Relaxed structures from a DFT study of Gd on Zn's site in ZnTe (F-43m)

They can include metastable forms and reference structures, such as a clean host or a free molecule. Learned potentials proposed many of the starting structures, and made any amorphous part.

A periodic cell (GdTe27Zn26, charge +1), relaxed in DD-RSH-CAM:
54
Lattice="9.1221 0 -9.1221 0 9.1221 -9.1221 9.1221 9.1221 0" pbc="T T T"
Zn 11.957 11.957 -18.209
Zn 15.049 15.075 -18.008
Te 10.278 10.291 -17.089
Te 13.515 13.512 -16.702
Te 16.603 16.619 -16.491
Zn 11.953 9.178 -15.412
Zn 9.158 11.958 -15.408
Zn 15.215 12.174 -15.198
Zn 9.2 6.056 -15.081
Te 13.518 10.666 -13.849
Te 10.663 13.515 -13.849
Te 16.709 13.68 -13.668
Te 13.689 16.703 -13.675
Te 10.692 7.643 -13.637
Te 7.644 10.7 -13.624
Zn 15.073 9.378 -12.291
Zn 9.359 15.076 -12.314
Zn 9.211 3.156 -12.183
Zn 12.168 12.174 -12.153
Zn 6.107 6.106 -12.136
Zn 12.236 6.143 -12.115
Zn 9.137 9.138 -12.129
Zn 6.132 12.256 -12.111
Te 10.875 16.619 -10.758
Te 16.64 10.845 -10.722
Te 13.696 13.68 -10.657
Te 10.701 4.609 -10.602
Te 7.619 7.613 -10.623
Te 13.821 7.665 -10.577
Te 4.62 10.7 -10.598
Te 10.662 10.661 -10.611
Te 7.67 13.83 -10.572
Zn 9.138 6.11 -9.106
Zn 6.115 9.138 -9.106
Zn 12.194 9.178 -9.068
Zn 9.175 12.198 -9.07
Zn 6.058 3.159 -9.03
Zn 3.164 6.056 -9.041
Te 10.661 7.63 -7.584
Te 7.635 10.661 -7.582
Te 13.713 10.685 -7.554
Te 10.683 13.722 -7.56
Te 7.642 4.61 -7.542
Te 4.607 7.644 -7.55
Zn 12.166 6.09 -6.078
Zn 3.082 3.095 -6.037
Zn 6.13 6.144 -6.006
Zn 9.176 9.178 -6.05
Zn 6.047 0.098 -5.95
Te 4.607 4.614 -4.514
Te 10.688 10.684 -4.528
Te 7.667 7.665 -4.421
Zn 3.171 0.098 -3.072
Gd 8.062 8.028 -1.059

A periodic cell (GdTe27Zn26, charge -1), relaxed in DD-RSH-CAM with forces of up to 0.11 eV/Å left:
54
Lattice="9.1221 0 -9.1221 0 9.1221 -9.1221 9.1221 9.1221 0" pbc="T T T"
Te 13.65 13.611 -16.673
Te 10.761 10.677 -16.602
Te 16.511 16.63 -16.612
Zn 9.095 6.107 -15.198
Zn 12.282 9.189 -15.079
Zn 15.081 12.046 -15.096
Te 10.617 7.625 -13.715
Te 7.586 10.669 -13.686
Te 10.695 13.608 -13.714
Te 16.68 13.697 -13.748
Te 13.655 16.724 -13.712
Te 13.871 10.41 -13.491
Zn 12.268 12.045 -12.28
Zn 9.088 3.125 -12.19
Zn 12.114 6.094 -12.181
Zn 9.116 9.14 -12.166
Zn 15.181 15.197 -12.183
Te 16.354 10.874 -11.015
Te 10.761 16.618 -10.858
Te 7.573 7.608 -10.668
Te 13.567 7.618 -10.67
Te 4.554 10.669 -10.655
Te 10.62 10.688 -10.671
Te 7.574 13.748 -10.667
Te 13.621 13.695 -10.682
Te 10.619 4.563 -10.647
Gd 18.043 9.233 -9.338
Zn 6.055 3.119 -9.154
Zn 9.078 12.199 -9.163
Zn 12.147 3.064 -9.125
Zn 3.048 6.103 -9.144
Zn 9.102 6.107 -9.139
Zn 15.036 6.065 -9.141
Zn 6.074 9.14 -9.125
Zn 12.121 9.156 -9.142
Te 7.597 4.56 -7.623
Te 4.526 7.624 -7.622
Te 10.623 7.622 -7.622
Te 7.57 10.689 -7.62
Te 13.655 10.684 -7.631
Te 10.6 13.729 -7.641
Zn 9.117 3.063 -6.093
Zn 6.062 6.091 -6.129
Zn 12.127 6.074 -6.115
Zn 9.103 9.156 -6.124
Zn 12.126 12.211 -6.115
Zn 6.004 0.073 -6.043
Te 7.578 7.615 -4.681
Te 4.535 4.58 -4.585
Te 10.611 10.684 -4.585
Zn 9.101 6.06 -3.209
Zn 3.079 0.072 -3.118
Zn 6.073 3.088 -3.045
Zn 7.106 7.957 -2.019

A periodic cell (GdTe27Zn26, charge -2, net moment 1 μB), relaxed in DD-RSH-CAM:
54
Lattice="9.1221 0 -9.1221 0 9.1221 -9.1221 9.1221 9.1221 0" pbc="T T T"
Zn 12.179 12.198 -18.217
Te 16.713 16.747 -16.763
Te 13.693 13.651 -16.664
Te 10.726 10.695 -16.639
Zn 18.179 15.22 -15.27
Zn 12.182 9.127 -15.179
Zn 9.148 12.199 -15.187
Zn 15.233 18.198 -15.192
Zn 15.095 12.055 -15.087
Te 10.589 7.583 -13.726
Te 7.593 10.666 -13.683
Te 10.702 13.648 -13.668
Te 16.726 13.685 -13.749
Te 13.695 16.708 -13.665
Te 13.742 10.396 -13.618
Zn 12.278 12.056 -12.262
Zn 12.111 6.078 -12.188
Zn 9.127 9.135 -12.169
Zn 15.201 15.132 -12.159
Zn 3.049 9.074 -12.124
Te 16.089 11.02 -11.3
Te 7.581 7.597 -10.66
Te 13.567 7.589 -10.662
Te 10.63 10.675 -10.656
Te 7.584 13.779 -10.657
Te 10.619 4.537 -10.644
Te 4.562 10.665 -10.649
Te 13.629 13.672 -10.628
Te 10.605 16.74 -10.641
Gd 17.857 9.714 -9.515
Zn 9.083 12.208 -9.157
Zn 12.104 15.211 -9.183
Zn 9.11 6.091 -9.131
Zn 15.107 6.135 -9.086
Zn 6.073 9.133 -9.113
Zn 12.14 9.14 -9.128
Zn 15.204 12.125 -9.119
Te 7.598 4.533 -7.626
Te 4.516 7.583 -7.649
Te 10.634 7.601 -7.609
Te 13.691 10.611 -7.581
Te 7.584 10.676 -7.609
Te 10.63 13.68 -7.611
Zn 6.055 6.073 -6.135
Zn 12.16 6.081 -6.08
Zn 9.116 9.141 -6.102
Zn 12.141 12.123 -6.099
Te 7.588 7.581 -4.682
Te 4.533 4.556 -4.587
Te 10.661 10.61 -4.546
Zn 9.159 6.134 -3.132
Zn 9.127 12.154 -3.06
Zn 6.091 3.093 -3.031
Zn 7.091 8.08 -2.038

A periodic cell (GdTe27Zn26, charge -3), relaxed in DD-RSH-CAM with forces of up to 0.14 eV/Å left:
54
Lattice="9.1221 0 -9.1221 0 9.1221 -9.1221 9.1221 9.1221 0" pbc="T T T"
Te 16.775 16.856 -16.853
Te 10.719 10.764 -16.653
Te 13.707 13.693 -16.671
Zn 18.144 15.301 -15.323
Zn 12.179 9.238 -15.15
Zn 15.08 12.073 -15.068
Te 7.555 10.679 -13.765
Te 16.681 13.779 -13.798
Te 10.585 7.625 -13.743
Te 10.67 13.611 -13.687
Te 13.691 16.666 -13.667
Te 13.749 10.452 -13.543
Zn 18.216 12.268 -12.293
Zn 12.109 6.136 -12.183
Zn 9.086 9.179 -12.211
Zn 12.327 12.178 -12.171
Zn 12.169 18.164 -12.158
Zn 15.1 15.072 -12.079
Te 16.175 11.152 -11.253
Te 10.618 4.561 -10.669
Te 7.556 7.616 -10.703
Te 4.539 10.661 -10.67
Te 10.604 10.693 -10.681
Te 7.553 13.765 -10.677
Te 10.701 16.546 -10.716
Te 13.563 7.615 -10.619
Te 13.813 13.507 -10.454
Gd 18.105 9.71 -9.739
Zn 9.039 6.07 -9.15
Zn 9.069 12.213 -9.163
Zn 12.226 15.088 -9.205
Zn 12.196 3.116 -9.098
Zn 15.163 6.176 -9.072
Zn 6.053 9.12 -9.123
Zn 12.071 9.143 -9.117
Zn 6.924 1.963 -8.367
Te 7.438 4.582 -7.722
Te 4.45 7.638 -7.643
Te 10.574 7.572 -7.622
Te 7.549 10.687 -7.616
Te 10.594 13.702 -7.608
Te 13.537 10.614 -7.527
Zn 9.05 3.183 -6.183
Zn 6.026 6.123 -6.171
Zn 12.113 6.076 -6.073
Zn 9.063 9.126 -6.116
Zn 15.174 9.056 -6.135
Zn 12.075 12.175 -6.048
Te 7.53 7.605 -4.669
Te 4.514 4.596 -4.582
Te 10.609 10.594 -4.538
Zn 9.097 6.1 -3.194
Zn 6.072 3.077 -3.073
Zn 7.024 8.271 -2.061

A periodic cell (GdTe27Zn26, net moment 1 μB), relaxed in DD-RSH-CAM with forces of up to 0.12 eV/Å left:
54
Lattice="9.1221 0 -9.1221 0 9.1221 -9.1221 9.1221 9.1221 0" pbc="T T T"
Zn 11.992 11.981 -18.195
Zn 15.026 15.101 -17.979
Te 10.363 10.341 -17.005
Te 13.557 13.492 -16.673
Te 16.67 16.689 -16.608
Zn 9.172 11.981 -15.376
Zn 12.019 9.207 -15.348
Zn 12.182 15.183 -15.188
Zn 9.155 6.104 -15.146
Te 13.603 10.635 -13.765
Te 10.695 13.493 -13.813
Te 10.678 7.643 -13.656
Te 7.614 10.68 -13.655
Te 16.726 13.7 -13.673
Te 13.685 16.711 -13.681
Zn 9.394 15.1 -12.339
Zn 9.183 3.141 -12.169
Zn 9.124 9.142 -12.151
Zn 15.185 9.427 -12.175
Zn 6.097 6.105 -12.147
Zn 12.2 6.139 -12.131
Zn 12.199 12.148 -12.126
Te 10.755 16.692 -10.692
Te 10.706 4.598 -10.607
Te 7.619 7.609 -10.626
Te 10.65 10.65 -10.614
Te 4.592 10.681 -10.63
Te 13.692 13.7 -10.641
Te 7.645 13.787 -10.601
Te 13.711 7.635 -10.543
Te 16.826 10.846 -10.543
Zn 6.074 3.14 -9.064
Zn 3.098 6.106 -9.09
Zn 9.136 6.089 -9.109
Zn 6.096 9.143 -9.12
Zn 9.162 12.207 -9.085
Zn 12.168 9.176 -9.042
Te 4.59 7.644 -7.566
Te 10.668 7.592 -7.577
Te 7.634 10.65 -7.594
Te 13.701 10.696 -7.563
Te 10.667 13.732 -7.578
Te 7.636 4.598 -7.54
Zn 3.07 3.109 -6.052
Zn 9.205 9.175 -6.076
Zn 6.059 0.039 -6.025
Zn 6.116 6.142 -6.042
Zn 6.122 12.148 -6.045
Te 4.594 4.622 -4.529
Te 7.705 7.637 -4.527
Te 10.683 10.695 -4.542
Zn 3.097 0.039 -3.059
Zn 6.11 3.108 -3.013
Gd 7.796 7.863 -1.324
